DFT results

Within DFT-PBE, CaTlGaN2 in Cm is found to have a hole effective mass (harmonic mean over directions) of 0.421 mₑ.
Within hybrid DFT (HSE06), a freestanding sheet of ordered W0.5Mo0.5S2 (in-plane strain: +0.75%, biaxial) is found to have an electron affinity (EA) of 4.14 eV.
Within PBE+U, the lithium manganese oxide LiMn3O6 in Cm is found to have a total magnetic moment per atom of 1.00 μB per atom.
the lithium zinc hydride LiZnH2 in P4/mmm was studied in LAK, where its average volume per atom equals 9.7 Å^3/atom.
ordered Sn0.5Ge0.5Te in Pmn21 (P = 2 GPa) was studied in rev-vdW-DF2, where its distance from germanium to the furthest atom in its first coordination sphere equals 2.818 Å and its volume change equals -6.183 %.
ordered CuCoP0.5As0.5 in P4mm was studied in DFT (r2SCAN), where its density of states N(E) averaged over approximately E_F ± 0.2 eV equals 0.545 states/eV per atom.
Ge4 Ni4 Pd3 Si1 in I4mm (-1% equibiaxial strain in (001)) was studied in DFT (r2SCAN), where its average volume per atom equals 13.6 Å^3/atom.
Ag1 S1 Te1 Y1 in Pmm2 (-1% equibiaxial strain in (001)) was studied in PBE0@PBE, where its calculated band gap equals 1.62 eV.
Within DFT-PBE, Mg7Ti in Fm-3m is found to have an enthalpy of formation of 0.08 eV atom⁻¹.
Within DFT (r2SCAN), the tantalum niobium chromium nitride TaNb4CrN6 in P3m1 ([11-20] axis strained uniaxially by +0.8%) is found to have a density of states N(E) averaged over approximately E_F ± 0.4 eV of 0.289 states/eV per atom, an energy difference ΔE with respect to the unstrained lattice of 1.067 meV per atom and a σ (uniaxial, tension positive) of 4.219 GPa.
Within DFT-PBE, the thulium nickel silicide TmNi2Si2 in I4/mmm is found to have a calculated band gap of 0.00 eV.
Experimentally, CaF2 (Fm-3m) has a band gap of 12.6 eV. calcium difluoride in Pmc21 was studied in GW (G0W0@PBE), where its calculated band gap equals 10.22 eV.
the lead iron chromium oxide PbFeCr4O8 in I-4m2 was studied in PBE+U, where its a-axis length equals 6.213 Å and its lattice constant c equals 8.853 Å.
ordered Sn0.2Si0.8C in P3m1 ([0001] axis strained uniaxially by +2%) was studied in DFT-PBEsol, where its energy difference ΔE with respect to the unstrained lattice equals 6.499 meV per atom and its σ (uniaxial, tension positive) equals 9.126 GPa.
Within optB86b-vdW, WAsBr in P3m1 is found to have an average volume per atom of 20.1 Å^3/atom.
the Ag-Cu-Sn compound Ag3Cu3Sn2 in Pmm2 (+2% equibiaxial strain in (001)) was studied in DFT-PBEsol (remark: doubtful), where its energy difference ΔE with respect to the unstrained lattice equals 3.868 meV per atom.
Within SevenNet-0 (machine-learned potential), the iridium ruthenium nickel silicide IrRuNi2Si4 in Pm is found to have a lowest ω_opt(Γ) (< 0 if imaginary) of 99.81 1/cm.
Within PBEsol+U, titanium orthosilicate in F-43m is found to have a polycrystalline Poisson's ratio ν (Hill average) of 0.397, a v_L (polycrystal) of 8.945 km s⁻¹, a polycrystalline transverse sound velocity of 3.701 km s⁻¹ and a Θ_D (elastic) of 454.1 K.
the calcium gallium carbide CaGa2C2 in P2/m was studied in MACE-MPA-0 (machine-learned potential), where its enthalpy of formation equals 0.45 eV atom⁻¹.
In the lab, CdSiAs2 (I-42d) shows a band gap of 1.6 eV. chalcopyrite cadmium silicon diarsenide was studied in hybrid DFT (HSE06), where its calculated band gap equals 1.49 eV.
Within DFT-PBE, the barium indium niobium oxide Ba4InNbO8 in C2/m is found to have an average volume per atom of 17.0 Å^3/atom.
Within PET-OMAD-S (machine-learned potential), Pt1 S7 Se1 Sn3 in R3m is found to have a lowest ω_opt(Γ) (< 0 if imaginary) of 55.31 1/cm.
Within DFT-PBE, H1 Nd1 S1 in P4/nmm is found to have a calculated density of 5.927 g/cm3, an average nearest-neighbour interatomic distance of 2.549 Å, an a-axis length of 3.967 Å, a lattice constant c of 6.313 Å and an average Nd-site bond length (4 nearest neighbors) of 2.395 Å.
When V2O5 (C2/m) is measured, the volume is 12.42 Å³/atom (diffraction). Within DFT (LDA), V2O5 in C2/m is found to have an average volume per atom of 11.1 Å^3/atom.
ordered Ge0.125Si0.875 in P-43m ([111] axis strained uniaxially by -2%) was studied in Tersoff (force field) (remark: without LO-TO splitting), where its top zone-centre optical mode equals 542 1/cm.
Within DFT-PBE, TaAl5 in R-3c is found to have a calculated band gap of 0.00 eV.
Measurements on InSb0.5As0.5 (alloy, zinc blende, F-43m) find a band gap of 0.11 eV (film, 5 K, magneto-infrared transmission). ordered InSb0.5As0.5 in P-4m2 (+3% equibiaxial strain in (001)) was studied in DFT (r2SCAN), where its calculated band gap equals 0.00 eV.
Within DFT (r2SCAN), wurtzite AlSb in P63mc (started as wurtzite) is found to have a total energy with respect to the NaCl-type structure of -290.6 meV per atom.
ordered HgS0.5Se0.25Te0.25 in P3m1 was studied in DFT-PBE, where its elastic stiffness c44 equals 11.26 GPa, its polycrystalline Poisson's ratio ν (Hill average) equals 0.359, its v_L (polycrystal) equals 2.853 km s⁻¹, its polycrystalline transverse sound velocity equals 1.336 km s⁻¹ and its Θ_D (elastic) equals 143.6 K.
Within DFT-PBE, the niobium tin oxide NbSn2O6 in P-3m1 is found to have a calculated density of 6.963 g/cm3, an average nearest-neighbour interatomic distance of 2.161 Å, an a-axis length of 3.576 Å, a lattice constant c of 9.180 Å and an average Sn-site bond length (8 nearest neighbors) of 2.268 Å.
ordered Sc0.6Ga0.2Al0.2N in I4mm was studied in DFT-PBEsol (remark: without LO-TO splitting), where its top zone-centre optical mode equals 754 1/cm.
Within PET-OMat-S (machine-learned potential), Ge1 Nb2 O8 Zr1 in Pmm2 (remark: without LO-TO splitting) is found to have a top zone-centre optical mode of 636 1/cm.